First-principles data

Ni4SiGeO8 in No. 216, under biaxial strain of -1.5% in the (001) plane / DFT (PBE) / maximum site-projected spin moment: 1.562 μ_B / ΔE vs. the undeformed cell: 4.777 meV per atom / avg. in-plane stress (+ = tension): -5.022 GPa
Na5Fe2Cr5O12 in No. 5 / r2SCAN meta-GGA / maximum site-projected spin moment: 3.610 μ_B
ScBi2FeO6 in R3, +0.5% biaxial strain in the (0001) plane / DFT (PBE) / maximum site-projected spin moment: 3.927 μ_B / ΔE vs. the undeformed cell: 0.466 meV per atom / avg. in-plane stress (+ = tension): 1.318 GPa
NaFeHf2O6 in No. 121 / DFT (PBEsol) (remark: not the ground state) / maximum site-projected spin moment: 3.908 μ_B
beta-MnO2 in P42/mnm, +1.2% biaxial strain in the (001) plane / HSE06 hybrid DFT / maximum site-projected spin moment: 2.522 μ_B [lab value: unstrained MnO2 (rutile, P42/mnm): ordered moment 2.34 μB (for Mn, neutron scattering)]
Y3Os4Fe4C6 in Fmmm / DFT (PBE) / maximum site-projected spin moment: 0.000 μ_B
spinel MnCr2S4 in No. 227 / DFT (PBE) (remark: not the ground state) / maximum site-projected spin moment: 4.082 μ_B [lab value: ordered moment 4.7 μB (for Mn, at 4.2 K, by neutron diffraction)]
Cu2V3BiO8 in P-1 / PBE+U / maximum site-projected spin moment: 1.860 μ_B
InMnO3 in P63/mmc, -1.6% biaxial strain in the (0001) plane / HSE06 hybrid DFT (remark: not the ground state) / maximum site-projected spin moment: 3.305 μ_B [lab value: unstrained InMnO3 (hexagonal manganite, P63cm): ordered moment 3.25 μB (for Mn, 1.5 K, neutron powder diffraction)]
TiV3O6 in No. 146, under biaxial strain of -0.5% in the (0001) plane / HSEsol / maximum site-projected spin moment: 1.749 μ_B
NiTiF6 in No. 225, in the NiZrF6 lattice / B3LYP / maximum site-projected spin moment: 1.830 μ_B
TaTi3O8 in C222 / DFT (PBE) / maximum site-projected spin moment: 0.127 μ_B
sarcopside-type Ni3P2O8 in No. 14, under uniaxial strain of +2% in the [010] direction / LAK / maximum site-projected spin moment: 1.741 μ_B
Zn2TiMnO6 in No. 123 / PBE+U / maximum site-projected spin moment: 3.080 μ_B
NaYCrO4 in No. 57 / PBE+U / maximum site-projected spin moment: 2.090 μ_B
TlRbNiF4 in I4mm / DFT (PBEsol) / maximum site-projected spin moment: 1.695 μ_B
Mo4AlSe8 in No. 160 / DFT (PBEsol) / maximum site-projected spin moment: 0.180 μ_B
GdAlO3 in No. 167, uniaxially strained by +3% along [1-100], zero transverse strain / DFT (PBE) / maximum site-projected spin moment: 6.780 μ_B [lab value: unstrained GdAlO3 (Pnma): ordered moment 6.1 μB (for Gd, below 0.83 of the Néel temperature, neutron diffraction)]
Ca3Mg2Ni13 in No. 166 / DFT (PBE) / maximum site-projected spin moment: 0.390 μ_B
Tl2Hf2MnF14 in No. 12 / r2SCAN meta-GGA / maximum site-projected spin moment: 4.640 μ_B
CaMn2Si4O12 in No. 5 / optB88-vdW / maximum site-projected spin moment: 3.576 μ_B
PtFe4O5 in No. 10 / PBE+U / maximum site-projected spin moment: 3.720 μ_B
Ca2YMn3O8 in No. 123 / r2SCAN meta-GGA / maximum site-projected spin moment: 3.900 μ_B
CdCl2-type NiCl2 in R-3m, -4.5% biaxial strain in the (0001) plane, other dimensions held / r2SCAN meta-GGA / maximum site-projected spin moment: 1.535 μ_B [lab value: unstrained NiCl2 (R-3m): ordered moment 2.11 μB (for Ni)]
Co4B6O13 in No. 217 / r2SCAN meta-GGA / maximum site-projected spin moment: 2.640 μ_B
Ag3NiB2O6 in No. 14 / PBE+U / maximum site-projected spin moment: 1.830 μ_B
Cs4V2S5 in No. 8 / HSE06 hybrid DFT / maximum site-projected spin moment: 1.593 μ_B
VOCl in Pmmn / rVV10 / maximum site-projected spin moment: 1.495 μ_B [lab value: ordered moment 1.48 μB (orthorhombic, for V, 4 K)]
NaV2O5 in Pmmn, at 12 GPa / DFT (PBEsol) / maximum site-projected spin moment: 0.000 μ_B
cubic perovskite KNiF3 in No. 221 / HSE06 hybrid DFT / maximum site-projected spin moment: 1.772 μ_B [lab value: ordered moment 1.9 μB (perovskite, for Ni, neutron diffraction)]
CoCl2 in No. 164 / HSE06 hybrid DFT / maximum site-projected spin moment: 2.668 μ_B [lab value: CoCl2 (rhombohedral, R-3m): ordered moment 3.1 μB (for Co, neutron diffraction)]
Co3Sn2S2 in R-3m, +4.5% biaxial strain in the (10-10) plane / optB88-vdW / maximum site-projected spin moment: 0.412 μ_B [lab value: unstrained Co3Sn2S2 (rhombohedral shandite, R-3m): ordered moment 0.3 μB (for Co, earlier transport measurements as cited)]